Computed values

revPBE gives Pt2Co3AgAl6 (P-3m1, trigonal) a net moment of 0.1 μB/atom.

In experiments on Co3Sn2S2 (R-3m), the saturation moment per atom is 0.1314 μB (single crystal, magnetisation). PBE predicts that shandite Co3Sn2S2 (magnetic moments reversed on every other (0001) plane) has a net moment of 0.0 μB/atom.

revPBE predicts that ReVS2Se2 (P-6m2, hexagonal) has a net moment of 0.2 μB/atom.

r2SCAN gives V2TeO6 (P42/mnm, tetragonal) a net moment of 0.0 μB/atom.

PW91 gives CoAg (P-6m2, hexagonal) a net moment of 0.9 μB/atom.

PBE predicts that Ni4SiPd3 (Pm) (on the lattice of Ni4SiGe3) has a net moment of 0.2 μB/atom.

PBE gives manganese(II) metavanadate (C2/m, monoclinic) (under 12 GPa) a net moment of 0.6 μB/atom.

LDA predicts that MgCrPCl (R3m, rhombohedral) has a net moment of 1.0 μB/atom.

r2SCAN predicts that Ca3FeCoO6 (R-3c, rhombohedral) has a net moment of 0.8 μB/atom.

PBE+U gives LiBaMn2F11 (I4/mcm, tetragonal) a net moment of 0.4 μB/atom.

PBE predicts that InCoF4 (P-43m, cubic) has a net moment of 0.4 μB/atom.

PBEsol gives CrVO3 (R3c, rhombohedral) (+0.5% biaxial strain parallel to (0001)) a net moment of 0.2 μB/atom.

r2SCAN gives NiTiSb (F-43m, cubic) (constrained to the NiMnSb lattice) a net moment of 0.0 μB/atom.

PBEsol gives MnFeAs (P-62m, hexagonal) (-1% biaxial strain parallel to (0001)) a net moment of 1.4 μB/atom.

PBE gives SrFeNO2 (P4/mmm) (+1% biaxial strain in the (001) plane) a net moment of 0.4 μB/atom.

PBEsol gives Fe2PtPd3Ni2 (Pmm2, orthorhombic) (-0.8% biaxial strain parallel to (001)) a net moment of 1.1 μB/atom.

r2SCAN predicts that Cu2MnSnO4 (I-42m, tetragonal) has a net moment of 0.6 μB/atom.

r2SCAN predicts that Ba3PtVO6 (R-3c) has a net moment of 0.0 μB/atom.

rSCAN predicts that lead ferrotantalate (Pmm2, orthorhombic) (remark: not the ground state) has a net moment of 0.5 μB/atom.

r2SCAN predicts that Mn3Ni3SbP2 (P-6) (on the lattice of Mn3Ni3AsP2) has a net moment of 1.0 μB/atom.

PBE predicts that Co10NiAg (P3m1, trigonal) has a net moment of 1.5 μB/atom.

PBE gives barium ferroniobate (P4/mmm, tetragonal) (+3% (001) biaxial strain, out-of-plane dimension fixed) (remark: not the ground state) a net moment of 0.5 μB/atom.

PBEsol predicts that Cu2CdSnO4 (P-3m1) (remark: doubtful) has a net moment of 0.1 μB/atom.

rSCAN predicts that Cr3Hf2ZrN6 (Amm2) (at 12 GPa) has a net moment of 0.7 μB/atom.